Relaxed structures from a DFT study of interstitial Mn in NbO2 (I41/a)

They can include metastable forms and reference structures, such as a clean host or a free molecule. Learned potentials proposed many of the starting structures, and made any amorphous part.

A periodic cell (MnNb32O64, charge +3), relaxed in r2SCAN with forces of up to 0.17 eV/Å left:
97
Lattice="-6.8629 -6.8629 -2.9952 -6.8629 6.8629 -2.9952 0 0 -11.981" pbc="T T T"
Nb -11.886 -1.463 -16.654
O -12.117 0.445 -16.236
O -10.544 -1.596 -14.968
Nb -8.623 -1.342 -14.971
O -10.195 1.727 -15.042
O -7.022 -5.119 -14.921
O -6.995 1.943 -14.767
O -6.699 4.944 -14.762
Nb -8.674 1.507 -13.665
Nb -8.574 -4.986 -13.609
Nb -5.08 -1.854 -13.595
O -4.912 3.277 -13.566
O -5.114 -3.784 -13.472
O -8.586 -3.022 -13.462
O -12.069 0.232 -13.505
O -5.167 0.274 -13.469
O -8.765 3.653 -13.535
Mn -6.84 3.441 -13.342
O -8.53 -0.407 -13.217
Nb -5.237 1.808 -12.203
Nb -8.482 5.115 -12.164
Nb -1.882 -1.661 -12.098
O -7.245 -5.044 -11.966
O -10.475 -1.779 -11.976
O -6.509 -1.799 -12.012
O -9.977 1.666 -12.018
O -3.202 1.753 -11.969
O -7.268 1.965 -12.034
O -6.457 4.908 -12.022
O -3.795 -1.656 -11.893
Nb -11.909 1.706 -11.904
Nb -5.287 -5.054 -11.704
Nb -8.423 -1.833 -11.742
O -5.275 0.405 -10.719
O -8.592 -0.246 -10.531
O -12.089 0.182 -10.501
O -5.097 3.029 -10.49
O -8.622 3.771 -10.481
O -5.168 -3.609 -10.371
O -8.653 -3.263 -10.399
O -1.632 -0.249 -10.442
Nb -5.168 -1.546 -10.275
Nb -8.635 1.745 -10.348
Nb -5.089 5.006 -10.329
O -7.088 -5.218 -9.058
O -6.786 -1.672 -9.1
O -6.666 5.102 -9.082
O -10.698 -1.673 -9.006
Nb -5.06 1.388 -8.994
O -3.127 1.638 -9.001
O -7.077 1.746 -9.017
Nb -8.751 -1.723 -8.899
O -3.588 -1.661 -8.939
O -10.134 1.81 -8.927
Nb -5.196 -1.554 -7.688
O -12.035 0.381 -7.708
O -5.217 -3.603 -7.561
Nb -8.592 1.759 -7.616
Nb -5.168 4.941 -7.604
O -8.618 -3.29 -7.543
O -1.671 -0.422 -7.498
O -8.531 -0.205 -7.464
O -5.164 3.007 -7.532
O -8.574 3.772 -7.469
Nb -1.761 1.554 -7.354
Nb -12.028 -1.565 -7.27
O -5.225 0.393 -7.283
Nb -5.292 -5.125 -6.253
Nb -8.409 -1.775 -6.212
O -3.778 -1.715 -6.062
O -7.224 -5.084 -5.991
O -6.476 -1.772 -5.962
O -10.368 -1.649 -5.992
Nb -11.891 1.39 -5.992
O -3.274 1.631 -6.029
O -7.23 1.794 -5.996
O -6.533 5.095 -5.983
Nb -1.839 -1.782 -5.925
O -9.954 1.667 -5.943
Nb -5.309 1.758 -5.736
Nb -8.462 5.173 -5.733
O -8.458 -0.349 -4.705
Nb -1.728 1.595 -4.637
O -5.158 -3.854 -4.458
O -1.692 -0.387 -4.505
O -5.211 0.178 -4.469
O -8.529 -2.973 -4.446
Nb -5.135 -1.92 -4.373
O -5.059 3.284 -4.44
O -8.578 3.641 -4.441
Nb -8.538 -4.91 -4.329
Nb -8.563 1.603 -4.284
O -3.589 -1.721 -3.096
Nb -4.965 1.702 -3.111
O -6.622 -1.71 -2.957
O -3.03 1.67 -2.937
O -1.594 -0.133 -1.46

A periodic cell (MnNb32O64, charge +3, atomic moments summing to 1.9 μB), relaxed in r2SCAN with forces of up to 0.18 eV/Å left:
97
Lattice="-6.8629 -6.8629 -2.9952 -6.8629 6.8629 -2.9952 0 0 -11.981" pbc="T T T"
Nb -11.882 -1.456 -16.648
O -12.115 0.451 -16.234
O -10.196 1.734 -15.054
Nb -8.619 -1.327 -14.996
O -7.022 -5.084 -14.923
O -10.564 -1.593 -14.937
O -6.997 1.949 -14.767
O -6.695 4.951 -14.762
Nb -8.683 1.525 -13.667
Nb -8.571 -4.973 -13.608
Nb -5.09 -1.854 -13.583
O -4.909 3.28 -13.562
O -5.122 -3.776 -13.465
O -8.62 -2.998 -13.458
O -12.089 0.225 -13.502
O -5.166 0.269 -13.471
O -8.761 3.666 -13.547
Mn -6.837 3.443 -13.345
O -8.592 -0.401 -13.229
Nb -5.235 1.798 -12.208
Nb -8.477 5.15 -12.191
Nb -1.886 -1.647 -12.103
O -7.24 -5.035 -11.968
O -6.529 -1.783 -11.987
O -9.986 1.673 -12.016
O -3.203 1.779 -11.961
O -7.26 1.951 -12.043
O -6.435 4.909 -12.023
O -10.577 -1.781 -11.939
O -3.796 -1.655 -11.896
Nb -11.917 1.707 -11.893
Nb -8.437 -1.824 -11.765
Nb -5.289 -5.051 -11.694
O -5.24 0.406 -10.719
O -8.592 3.775 -10.62
O -8.621 -0.261 -10.528
O -1.617 -0.214 -10.479
O -12.088 0.171 -10.516
O -5.098 3.042 -10.487
O -5.149 -3.601 -10.377
O -8.676 -3.256 -10.435
Nb -5.093 5.004 -10.376
Nb -5.161 -1.542 -10.269
Nb -8.637 1.76 -10.331
O -7.085 -5.181 -9.084
O -6.772 -1.684 -9.085
O -10.706 -1.693 -8.982
Nb -5.053 1.388 -8.983
O -3.112 1.616 -9.007
O -7.051 1.674 -9.034
Nb -8.704 4.919 -8.979
O -6.593 5.044 -9.021
Nb -8.725 -1.736 -8.91
O -3.574 -1.627 -8.949
O -10.167 1.767 -8.928
Nb -5.178 -1.562 -7.688
O -12.068 0.374 -7.693
O -5.206 -3.6 -7.552
O -8.604 -3.299 -7.558
Nb -8.588 1.806 -7.647
O -1.636 -0.44 -7.485
O -8.551 -0.201 -7.506
O -5.161 3.003 -7.535
Nb -5.19 4.934 -7.485
O -8.536 3.797 -7.352
O -5.165 0.38 -7.269
Nb -1.762 1.527 -7.348
Nb -12.022 -1.564 -7.245
Nb -5.292 -5.135 -6.251
Nb -8.411 -1.762 -6.247
O -7.229 -5.092 -5.975
O -6.476 -1.756 -5.968
O -3.759 -1.776 -6.013
O -10.365 -1.657 -5.987
Nb -11.888 1.393 -5.99
O -9.96 1.678 -5.959
O -3.257 1.651 -6.015
O -7.213 1.777 -6.008
O -6.53 5.109 -5.953
Nb -5.301 1.744 -5.728
Nb -8.502 5.201 -5.747
O -8.475 -0.335 -4.724
O -1.671 -0.42 -4.559
Nb -1.706 1.538 -4.62
O -5.169 -3.851 -4.452
O -5.21 0.173 -4.456
O -8.564 3.662 -4.458
O -8.533 -2.953 -4.45
Nb -5.159 -1.922 -4.368
O -5.072 3.28 -4.437
Nb -8.54 -4.889 -4.327
Nb -8.562 1.617 -4.298
O -3.614 -1.706 -3.092
Nb -4.964 1.705 -3.103
O -6.645 -1.698 -2.928
O -3.028 1.666 -2.94
O -1.596 -0.114 -1.455

A periodic cell (MnNb32O64, charge +1), relaxed in r2SCAN with forces of up to 0.22 eV/Å left:
97
Lattice="-6.8629 -6.8629 -2.9952 -6.8629 6.8629 -2.9952 0 0 -11.981" pbc="T T T"
Nb -11.881 -1.384 -16.596
O -12.065 0.497 -16.497
O -10.595 -1.629 -14.958
Nb -8.639 -1.374 -14.987
O -10.197 1.614 -15.047
O -7.01 -5.02 -14.94
O -6.986 1.928 -14.786
O -6.627 4.961 -14.776
Nb -5.1 -1.796 -13.658
Nb -8.659 1.463 -13.686
Nb -8.576 -4.992 -13.608
O -4.9 3.297 -13.559
O -8.758 3.586 -13.603
O -8.588 -3.051 -13.461
O -12.062 0.142 -13.495
O -5.156 0.286 -13.506
Mn -6.828 3.422 -13.375
O -5.108 -3.747 -13.238
O -8.607 -0.45 -13.224
Nb -5.229 1.796 -12.214
Nb -8.476 5.059 -12.22
Nb -1.872 -1.682 -12.075
O -7.258 1.947 -12.061
O -6.436 4.891 -12.051
O -7.218 -5.099 -11.999
O -10.472 -1.857 -11.983
O -6.525 -1.772 -12.023
O -9.954 1.66 -12.032
O -3.191 1.731 -11.992
O -3.774 -1.651 -11.925
Nb -11.893 1.649 -11.891
Nb -5.298 -5.147 -11.699
Nb -8.424 -1.801 -11.7
O -5.264 0.36 -10.737
O -1.609 -0.263 -10.486
O -8.582 -0.231 -10.504
O -12.029 0.111 -10.502
O -5.115 2.976 -10.499
O -8.606 3.81 -10.482
O -5.149 -3.68 -10.407
O -8.623 -3.266 -10.401
Nb -5.164 -1.594 -10.292
Nb -8.648 1.857 -10.347
Nb -5.101 4.946 -10.317
O -7.024 -5.218 -9.067
O -6.766 -1.729 -9.086
O -10.704 -1.684 -8.987
O -3.573 -1.723 -8.969
Nb -5.07 1.321 -8.994
O -3.147 1.592 -9.01
O -7.088 1.697 -9.038
O -6.663 5.096 -9.023
Nb -8.738 -1.711 -8.896
O -10.115 1.724 -8.902
Nb -5.174 -1.601 -7.693
O -1.578 -0.413 -7.73
Nb -8.575 1.923 -7.606
O -5.2 2.957 -7.56
Nb -5.154 4.887 -7.624
O -5.168 -3.662 -7.533
O -8.66 -3.275 -7.533
O -8.557 -0.18 -7.509
O -8.561 3.859 -7.537
O -12.065 0.446 -7.436
Nb -12.035 -1.491 -7.345
O -5.267 0.347 -7.28
Nb -1.764 1.538 -7.31
Nb -8.399 -1.741 -6.251
Nb -5.274 -5.203 -6.237
O -3.354 1.692 -6.055
O -7.195 -5.1 -6.012
O -6.501 -1.755 -5.962
O -10.46 -1.612 -6.007
O -3.745 -1.625 -6.023
Nb -1.829 -1.39 -5.999
O -9.956 1.792 -5.96
O -7.246 1.784 -5.993
O -6.489 5.093 -5.996
Nb -5.295 1.765 -5.74
Nb -8.437 5.146 -5.726
O -5.123 -3.773 -4.72
O -8.569 -0.364 -4.73
Nb -1.724 1.56 -4.723
O -8.573 -2.993 -4.49
Nb -8.526 -4.933 -4.358
O -5.251 0.217 -4.439
O -5.119 3.314 -4.441
O -8.555 3.616 -4.422
Nb -5.12 -1.828 -4.303
O -1.597 -0.376 -4.304
Nb -8.562 1.576 -4.283
O -3.52 -1.667 -3.062
Nb -4.935 1.752 -3.11
Nb -5.013 -4.726 -2.988
O -6.702 -1.652 -2.959
O -3.02 1.663 -2.963
O -1.548 -0.152 -1.45

A periodic cell (MnNb32O64, charge +5), relaxed in r2SCAN with forces of up to 0.17 eV/Å left:
97
Lattice="-6.8629 -6.8629 -2.9952 -6.8629 6.8629 -2.9952 0 0 -11.981" pbc="T T T"
Nb -11.858 -1.866 -16.719
O -11.989 0.165 -16.472
Nb -8.724 -1.711 -15.113
O -7.03 -5.095 -15.034
O -7.043 1.755 -14.98
O -10.648 -1.708 -14.905
O -10.13 1.61 -14.912
Nb -5.129 -1.528 -13.688
Nb -8.596 1.768 -13.625
O -8.586 -3.124 -13.478
O -8.551 -0.302 -13.459
O -5.118 -3.589 -13.386
O -12.185 0.316 -13.42
O -5.16 0.415 -13.448
O -8.72 3.781 -13.44
O -5.067 3.038 -13.282
Nb -1.718 -1.67 -12.164
O -6.399 5.096 -12.2
Nb -5.305 -5.178 -12.147
Nb -8.47 -1.726 -12.134
O -10.058 1.614 -12.091
O -10.64 -1.657 -12.009
O -6.537 -1.738 -11.981
O -3.731 -1.626 -12.018
O -7.253 1.733 -11.994
O -7.245 -5.074 -11.903
O -3.264 1.687 -11.924
Nb -8.307 5.221 -11.84
Nb -5.313 1.689 -11.741
O -8.931 3.585 -10.772
Nb -1.685 1.623 -10.602
O -4.981 -3.847 -10.533
O -8.645 -2.994 -10.506
Nb -5.025 -1.799 -10.512
O -8.601 -0.373 -10.523
O -1.615 -0.309 -10.477
O -5.21 0.237 -10.459
O -5.224 3.19 -10.454
Nb -5.397 5.247 -10.472
Nb -11.81 -1.647 -10.448
O -12.004 0.353 -10.386
Nb -8.659 1.6 -10.335
Mn -3.564 -3.333 -9.29
Nb -8.467 5.077 -9.215
O -7.177 -4.998 -9.086
O -7.074 1.745 -9.132
O -3.101 1.772 -9.075
O -6.466 -1.794 -9.04
O -3.605 -1.454 -9.041
O -10.169 1.656 -8.965
O -10.529 -1.674 -8.945
Nb -8.475 -1.745 -8.874
Nb -5.069 1.681 -8.864
Nb -5.218 -5.08 -8.805
O -6.506 5.166 -8.757
O -8.489 -3.13 -7.57
O -8.416 -0.305 -7.58
Nb -8.583 1.798 -7.634
Nb -4.956 -1.958 -7.539
O -1.708 -0.138 -7.463
O -5.137 0.099 -7.541
O -5.126 3.218 -7.464
O -8.507 3.731 -7.536
O -12.087 0.208 -7.351
Nb -1.87 1.803 -7.371
O -5.478 -3.904 -7.2
O -10.324 -1.704 -6.164
Nb -5.307 1.622 -6.225
O -6.439 -1.75 -6.09
O -9.94 1.693 -6.07
O -7.281 -5.279 -5.968
O -3.684 -1.809 -6.025
O -7.24 1.688 -5.977
Nb -8.41 5.14 -5.963
O -6.465 5.196 -6.008
Nb -8.391 -1.711 -5.871
O -3.278 1.722 -5.874
Nb -11.876 1.736 -5.798
Nb -5.335 -5.187 -5.642
O -5.196 3.05 -4.713
O -8.564 -3.211 -4.564
O -1.695 -0.361 -4.641
O -8.549 -0.218 -4.571
Nb -1.742 1.563 -4.572
O -8.662 3.675 -4.627
O -5.16 0.371 -4.469
O -5.182 -3.677 -4.433
Nb -5.143 -1.551 -4.421
Nb -8.616 1.734 -4.324
Nb -5.097 5 -4.314
O -3.622 -1.677 -3.068
O -6.675 -1.684 -2.972
O -3.112 1.76 -3.031
Nb -5.042 2.05 -3.014
O -6.673 5.041 -2.921
O -1.799 -0.23 -1.661
Nb -1.753 1.694 -1.281

A periodic cell (MnNb32O64, charge +2, atomic moments summing to 0.9 μB), relaxed in r2SCAN with forces of up to 0.22 eV/Å left:
97
Lattice="-6.8629 -6.8629 -2.9952 -6.8629 6.8629 -2.9952 0 0 -11.981" pbc="T T T"
Nb -11.884 -1.388 -16.592
O -12.097 0.501 -16.508
O -10.205 1.619 -15.052
O -10.597 -1.613 -14.951
Nb -8.641 -1.371 -14.997
O -7.1 -4.988 -14.95
O -6.989 1.896 -14.8
O -6.624 4.939 -14.769
Nb -5.101 -1.793 -13.652
Nb -8.66 1.462 -13.687
O -4.861 3.301 -13.551
O -8.731 3.578 -13.59
Nb -8.587 -4.979 -13.53
O -8.598 -3.053 -13.464
O -12.077 0.145 -13.499
O -5.123 0.29 -13.491
Mn -6.793 3.389 -13.379
O -5.144 -3.753 -13.246
O -8.607 -0.451 -13.233
Nb -5.197 1.807 -12.199
Nb -8.481 5.068 -12.226
Nb -1.872 -1.687 -12.067
O -7.233 1.922 -12.069
O -6.444 4.872 -12.051
O -7.238 -5.1 -11.998
O -10.474 -1.849 -11.986
O -6.528 -1.763 -12.018
O -9.951 1.661 -12.036
O -3.095 1.727 -12.021
O -3.773 -1.674 -11.919
Nb -11.892 1.648 -11.898
Nb -5.285 -5.143 -11.703
Nb -8.428 -1.784 -11.695
O -5.228 0.366 -10.727
O -1.603 -0.257 -10.493
O -8.585 -0.222 -10.498
O -12.037 0.114 -10.504
O -5.083 2.974 -10.499
O -8.604 3.807 -10.483
O -5.156 -3.682 -10.409
O -8.627 -3.265 -10.408
Nb -8.642 1.865 -10.362
Nb -5.163 -1.593 -10.29
Nb -5.105 4.951 -10.315
O -7.029 -5.212 -9.059
O -6.768 -1.728 -9.086
O -10.711 -1.676 -8.981
O -3.572 -1.721 -8.961
Nb -5.091 1.322 -8.979
O -3.135 1.598 -9.026
O -7.078 1.703 -9.048
O -6.665 5.088 -9.023
Nb -8.741 -1.715 -8.902
O -10.109 1.734 -8.894
Nb -5.178 -1.604 -7.687
O -1.585 -0.414 -7.727
Nb -8.564 1.923 -7.603
O -5.195 2.953 -7.557
Nb -5.156 4.885 -7.619
O -5.175 -3.668 -7.532
O -8.665 -3.274 -7.533
O -8.562 -0.175 -7.516
O -8.558 3.856 -7.537
O -12.09 0.451 -7.429
Nb -12.041 -1.497 -7.343
O -5.262 0.345 -7.269
Nb -1.767 1.539 -7.309
Nb -8.404 -1.732 -6.26
Nb -5.231 -5.204 -6.239
O -3.354 1.695 -6.053
O -7.198 -5.103 -6.032
O -6.508 -1.753 -5.96
O -10.463 -1.602 -6.004
O -3.747 -1.638 -6.02
Nb -1.832 -1.394 -5.995
O -9.978 1.817 -5.966
O -7.245 1.781 -5.993
O -6.492 5.093 -5.996
Nb -5.293 1.763 -5.73
Nb -8.442 5.147 -5.726
O -5.165 -3.783 -4.711
O -8.572 -0.358 -4.736
Nb -1.728 1.558 -4.735
Nb -8.503 -4.931 -4.471
O -8.575 -2.995 -4.483
O -5.234 0.218 -4.431
O -5.117 3.312 -4.433
O -8.548 3.616 -4.427
Nb -5.125 -1.831 -4.301
O -1.602 -0.375 -4.303
Nb -8.571 1.581 -4.288
O -3.523 -1.675 -3.062
Nb -4.962 1.757 -3.091
Nb -5.03 -4.75 -2.988
O -3.014 1.664 -2.97
O -6.701 -1.647 -2.949
O -1.54 -0.157 -1.43

A periodic cell (MnNb32O64, charge +4, atomic moments summing to 0.9 μB), relaxed in r2SCAN with forces of up to 0.21 eV/Å left:
97
Lattice="-6.8629 -6.8629 -2.9952 -6.8629 6.8629 -2.9952 0 0 -11.981" pbc="T T T"
Nb -11.885 -1.457 -16.648
O -12.117 0.45 -16.238
Nb -8.617 -1.348 -14.994
O -10.192 1.724 -15.048
O -7.022 -5.11 -14.926
O -10.564 -1.592 -14.939
O -6.998 1.95 -14.764
O -6.694 4.948 -14.765
Nb -8.68 1.509 -13.667
Nb -8.574 -5.01 -13.614
Nb -5.077 -1.854 -13.583
O -4.913 3.277 -13.558
O -5.116 -3.779 -13.471
O -8.62 -3.025 -13.464
O -12.084 0.233 -13.504
O -5.171 0.267 -13.467
O -8.766 3.652 -13.545
Mn -6.842 3.444 -13.342
O -8.585 -0.413 -13.228
Nb -5.236 1.795 -12.204
Nb -8.481 5.107 -12.171
Nb -1.881 -1.662 -12.105
O -7.245 -5.031 -11.972
O -6.525 -1.799 -11.989
O -9.979 1.678 -12.019
O -3.203 1.746 -11.971
O -7.268 1.962 -12.036
O -6.438 4.9 -12.017
O -10.569 -1.784 -11.944
O -3.792 -1.652 -11.89
Nb -11.91 1.708 -11.896
Nb -8.429 -1.848 -11.793
Nb -5.288 -5.052 -11.7
O -5.271 0.403 -10.711
O -8.613 -0.267 -10.55
O -12.081 0.182 -10.509
O -5.093 3.037 -10.49
O -8.592 3.774 -10.483
O -5.161 -3.607 -10.375
O -8.68 -3.248 -10.422
O -1.623 -0.252 -10.444
Nb -8.636 1.715 -10.354
Nb -5.09 5.003 -10.377
Nb -5.155 -1.549 -10.27
O -7.09 -5.198 -9.067
O -6.773 -1.677 -9.102
O -10.695 -1.68 -8.996
Nb -5.062 1.388 -8.986
O -3.127 1.629 -9.003
O -7.075 1.747 -9.03
O -6.581 5.097 -9.028
Nb -8.72 -1.724 -8.903
O -3.579 -1.657 -8.931
O -10.127 1.829 -8.929
Nb -5.189 -1.56 -7.681
O -12.026 0.379 -7.701
O -8.622 -3.294 -7.552
Nb -8.587 1.77 -7.615
O -5.209 -3.601 -7.549
O -1.631 -0.424 -7.498
O -8.535 -0.197 -7.482
O -5.164 3.005 -7.533
O -8.535 3.795 -7.5
Nb -5.184 4.934 -7.494
Nb -1.761 1.572 -7.358
Nb -12.02 -1.565 -7.252
O -5.221 0.387 -7.279
Nb -5.29 -5.127 -6.247
Nb -8.412 -1.769 -6.228
O -7.222 -5.085 -5.992
O -6.479 -1.769 -5.962
Nb -1.847 -1.776 -5.969
O -3.768 -1.718 -6.027
O -10.368 -1.648 -5.985
Nb -11.888 1.396 -5.991
O -3.271 1.624 -6.034
O -9.95 1.687 -5.953
O -7.225 1.795 -5.999
O -6.531 5.09 -5.961
Nb -5.304 1.75 -5.727
Nb -8.498 5.178 -5.748
O -8.47 -0.343 -4.717
Nb -1.724 1.59 -4.639
O -5.167 -3.849 -4.452
O -1.663 -0.395 -4.522
O -5.219 0.176 -4.459
O -8.569 3.647 -4.455
O -8.536 -2.969 -4.447
Nb -5.16 -1.919 -4.367
O -5.055 3.282 -4.438
Nb -8.54 -4.91 -4.336
Nb -8.56 1.608 -4.29
O -3.601 -1.728 -3.106
Nb -4.966 1.703 -3.104
O -6.638 -1.706 -2.927
O -3.029 1.66 -2.941
O -1.586 -0.137 -1.471

A periodic cell (MnNb32O64, charge +7), relaxed in r2SCAN with forces of up to 0.20 eV/Å left:
97
Lattice="-6.8629 -6.8629 -2.9952 -6.8629 6.8629 -2.9952 0 0 -11.981" pbc="T T T"
O -11.96 0.134 -16.434
O -10.13 1.741 -14.958
O -10.63 -1.818 -14.903
O -7.057 1.6 -14.908
Nb -8.648 -1.715 -14.824
O -6.675 5.085 -14.844
Nb -8.606 1.787 -13.667
Nb -5.046 -1.605 -13.628
Nb -5.123 4.994 -13.59
O -5.198 -3.599 -13.427
O -8.487 -3.248 -13.407
Nb -11.998 -1.566 -13.42
O -5.085 0.339 -13.44
O -5.157 3.011 -13.429
O -8.584 3.735 -13.425
O -8.974 -0.228 -13.292
O -11.917 0.43 -13.349
Nb -5.285 -5.16 -12.184
Nb -1.814 -1.741 -12.177
Nb -8.314 -1.756 -12.067
Nb -8.478 5.201 -12.075
O -10.561 -1.996 -11.992
O -6.459 -1.544 -11.959
O -7.253 1.604 -12.034
O -3.212 1.707 -11.986
O -10.091 1.843 -11.981
O -7.227 -5.268 -11.914
O -3.73 -1.687 -11.919
Mn -10.567 -0.07 -11.946
Nb -5.31 1.711 -11.879
O -6.474 5.157 -11.913
O -5.242 -3.667 -10.711
Nb -1.66 1.655 -10.65
O -8.959 -0.283 -10.649
O -11.893 0.464 -10.575
O -8.575 -3.112 -10.46
Nb -11.944 -1.614 -10.493
O -1.636 -0.333 -10.503
O -5.072 0.377 -10.454
O -5.183 3.051 -10.472
O -8.508 3.77 -10.5
Nb -8.605 -5.05 -10.386
Nb -8.607 1.737 -10.35
Nb -5.099 -1.706 -10.289
O -6.762 -1.519 -9.158
O -7.043 1.679 -9.084
O -7.102 -5.148 -8.972
Nb -5.214 -4.602 -9.001
O -10.679 -1.66 -8.972
O -3.065 1.671 -9.034
O -10.137 1.802 -9.048
O -6.477 5.123 -8.972
O -3.556 -1.655 -8.877
Nb -8.667 -1.609 -8.872
Nb -5.018 1.762 -8.804
Nb -5.203 -1.735 -7.676
Nb -8.581 1.759 -7.681
O -8.669 -3.213 -7.628
O -1.631 -0.409 -7.456
O -12.019 0.28 -7.466
O -5.216 0.307 -7.517
O -5.151 3.148 -7.467
O -8.494 3.775 -7.529
O -5.282 -3.698 -7.269
O -8.667 -0.185 -7.343
O -7.246 -5.167 -6.087
Nb -8.436 -1.754 -6.136
O -3.283 1.615 -6.135
O -10.501 -1.796 -5.954
O -3.768 -1.753 -6.048
Nb -1.875 -1.735 -5.984
O -7.232 1.687 -6.046
O -9.954 1.774 -6.047
O -6.484 5.255 -6.044
Nb -5.305 -5.232 -5.881
O -6.529 -1.717 -5.947
Nb -11.881 1.699 -5.814
Nb -5.295 1.688 -5.839
Nb -8.436 5.133 -5.835
O -1.705 -0.361 -4.586
O -5.121 0.149 -4.559
Nb -1.811 1.65 -4.606
O -8.506 3.587 -4.559
O -5.145 -3.8 -4.542
O -8.575 -3.063 -4.481
O -8.617 -0.39 -4.506
O -5.197 3.214 -4.534
Nb -8.595 1.558 -4.396
Nb -8.591 -5.021 -4.344
Nb -5.149 -1.818 -4.333
Nb -5.182 5.158 -4.29
Nb -5.049 1.669 -3.15
O -7.015 -5.149 -3.123
O -3.565 -1.736 -3.102
O -6.661 -1.658 -2.999
O -3.102 1.711 -2.956
O -1.678 -0.198 -1.553

A periodic cell (MnNb32O64, charge +7), relaxed in HSE06 with forces of up to 0.12 eV/Å left:
97
Lattice="-6.8629 -6.8629 -2.9952 -6.8629 6.8629 -2.9952 0 0 -11.981" pbc="T T T"
O -11.982 0.151 -16.441
O -10.119 1.747 -14.96
O -10.644 -1.798 -14.882
O -7.068 1.661 -14.925
Nb -8.668 -1.721 -14.822
Nb -8.602 1.813 -13.677
Nb -5.075 -1.606 -13.642
Nb -5.135 4.994 -13.637
O -5.177 -3.622 -13.453
Nb -12.015 -1.532 -13.452
O -8.544 -3.253 -13.422
O -5.122 0.327 -13.448
O -11.918 0.403 -13.377
O -5.147 3.029 -13.422
O -8.564 3.762 -13.42
O -8.913 -0.21 -13.314
Nb -5.294 -5.151 -12.202
Nb -1.845 -1.725 -12.182
Nb -8.34 -1.751 -12.099
Nb -8.49 5.207 -12.06
O -10.62 -1.965 -12.007
O -6.508 -1.613 -11.986
O -7.239 1.662 -12.026
O -3.207 1.675 -12.001
O -10.081 1.873 -11.971
O -7.205 -5.225 -11.937
O -3.729 -1.684 -11.932
Mn -10.56 -0.041 -11.917
Nb -5.331 1.701 -11.892
O -6.47 5.149 -11.914
O -5.209 -3.686 -10.693
Nb -1.683 1.662 -10.686
O -8.887 -0.271 -10.615
O -8.6 -3.125 -10.488
Nb -11.94 -1.622 -10.486
O -1.636 -0.348 -10.467
O -5.136 0.38 -10.473
O -11.9 0.461 -10.51
O -5.177 2.98 -10.488
O -8.533 3.801 -10.466
Nb -8.594 -5.001 -10.375
Nb -5.128 -1.73 -10.28
Nb -8.608 1.711 -10.32
O -6.78 -1.611 -9.117
O -7.07 -5.12 -9.004
Nb -5.176 -4.593 -9.002
O -10.671 -1.716 -9.008
O -7.084 1.697 -9.04
O -3.071 1.657 -9.019
O -10.112 1.809 -9.012
O -6.395 5.137 -8.975
O -3.559 -1.663 -8.936
Nb -8.662 -1.688 -8.805
Nb -4.982 1.753 -8.831
Nb -5.196 -1.744 -7.713
Nb -8.585 1.784 -7.675
O -5.191 0.337 -7.555
O -8.52 3.8 -7.551
O -8.619 -3.238 -7.491
O -1.639 -0.458 -7.459
O -12.009 0.288 -7.497
O -5.138 3.088 -7.498
O -8.654 -0.177 -7.419
O -5.237 -3.71 -7.289
O -7.206 -5.172 -6.073
Nb -8.429 -1.717 -6.142
O -3.258 1.634 -6.083
O -10.508 -1.751 -5.954
O -6.544 -1.703 -5.972
O -3.78 -1.733 -6.031
Nb -1.935 -1.737 -5.987
O -9.965 1.749 -6.019
O -7.21 1.691 -6.023
O -6.488 5.207 -6.047
Nb -5.329 -5.224 -5.862
Nb -11.861 1.694 -5.816
Nb -5.319 1.678 -5.815
Nb -8.447 5.138 -5.822
Nb -1.763 1.635 -4.682
O -1.683 -0.371 -4.591
O -5.163 -3.795 -4.537
O -8.58 -3.076 -4.469
O -8.599 -0.359 -4.458
O -5.137 0.158 -4.539
O -5.167 3.203 -4.537
O -8.524 3.617 -4.55
Nb -8.597 1.565 -4.351
Nb -8.589 -5.009 -4.337
Nb -5.172 -1.805 -4.318
Nb -5.162 5.142 -4.289
O -7.032 -5.167 -3.09
O -3.592 -1.735 -3.082
Nb -5.014 1.674 -3.138
O -6.664 -1.683 -2.96
O -3.109 1.696 -3.015
O -6.661 5.106 -2.918
O -1.674 -0.209 -1.552
